DFT results

Within PBE+D3(BJ), CdSn2ZnO4 (P4mm) (at 6 GPa) is found to have a lattice constant a of 3.931 Å, a lattice constant c of 14.74 Å, a density of 6.986 g/cm³, a mean distance to the nearest neighbour of 2.156 Å, a shortest distance from Cd to its first shell of neighbours of 2.171 Å and a longest distance from Cd to its first shell of neighbours of 2.176 Å.

Within PBE+U, BaSrV2O7 (Immm) is found to have a lattice constant a of 3.858 Å, a lattice constant b of 7.612 Å and a lattice constant c of 20.04 Å.

Within PBE+D3(BJ), monoclinic AuLiI4 (P2_1/c) ((001) in-plane biaxial strain of +1.5%) is found to have a lattice constant a of 7.162 Å, a lattice constant b of 4.327 Å, a lattice constant c of 14.18 Å, a density of 6.069 g/cm³, a mean distance to the nearest neighbour of 2.723 Å and a shortest distance from Au to its first shell of neighbours of 2.667 Å. In the lab, AuLiI4 (P21/c) shows a = 7.1, b = 4.339 Å (diffraction, on the paper's own axes).

Within PBEsol, hexagonal ordered Ta0.5Nb0.5Co2 (P-6m2) is found to have a lattice constant a of 4.697 Å, a lattice constant c of 7.654 Å, a density of 11.57 g/cm³, a mean distance to the nearest neighbour of 2.471 Å, a shortest distance from Ta to its first shell of neighbours of 2.742 Å and a longest distance from Ta to its first shell of neighbours of 2.891 Å.

orthorhombic TiSi2O6 (C222) ((001) in-plane biaxial strain of +2%) was studied in PBE, where its lattice constant a equals 5.282 Å, its lattice constant b equals 9.681 Å, its lattice constant c equals 5.708 Å, its density equals 2.276 g/cm³, its mean distance to the nearest neighbour equals 1.656 Å and its shortest distance from Si to its first shell of neighbours equals 1.631 Å.

kesterite SnZnCu2S4 (under uniaxial strain of +1% in the [001] direction) was studied in PBEsol, where its lattice constant a equals 5.361 Å, its lattice constant c equals 10.88 Å, its density equals 4.668 g/cm³, its mean distance to the nearest neighbour equals 2.308 Å, its shortest distance from S to its first shell of neighbours equals 2.281 Å and its longest distance from S to its first shell of neighbours equals 2.444 Å. Measurements on unstrained SnZnCu2S4 (I-4) find a = 5.434, c = 10.838 Å (single crystal, off-stoichiometric, Cu/(Zn+Sn)=0.99, Zn/Sn=0.90). Measurements on unstrained SnZnCu2S4 (tetragonal, I-4) find a density of 4.49 g/cm³.

Within PBEsol, monoclinic Co3Fe4Mn (Pm) (under uniaxial strain of -1.5% in the [001] direction) is found to have a lattice constant a of 4.868 Å, a lattice constant b of 3.987 Å, a lattice constant c of 4.799 Å, a density of 8.592 g/cm³, a mean distance to the nearest neighbour of 2.396 Å and a shortest distance from Mn to its first shell of neighbours of 2.394 Å.

Within PBEsol, Ta2As3P (Cm) is found to have a lattice constant a of 9.204 Å, a lattice constant b of 3.332 Å, a lattice constant c of 7.697 Å, a density of 9.957 g/cm³, a mean distance to the nearest neighbour of 2.565 Å and a β of the conventional cell of 119.2 °.